DFT results

According to PBE, wurtzite InAs in P63mc (-1% uniaxial strain along [1-100]) (remark: without LO-TO splitting) has a highest Γ-point phonon frequency of 203 1/cm. Experiment gives InAs (P63mc) a highest zone-centre phonon of 217.2 cm⁻¹ (nanostructure, 78 K, Raman scattering). According to Stillinger-Weber (force field), Hg4ZnS2Se3 in Imm2 (remark: without LO-TO splitting) has a highest Γ-point phonon frequency of 408 1/cm.